Computed values

hashemite (BaCrO4) was studied in r2SCAN meta-GGA, where its average volume per atom equals 15.4 Å^3/atom. In experiments on it, the volume is 15.38 Å³/atom (diffraction).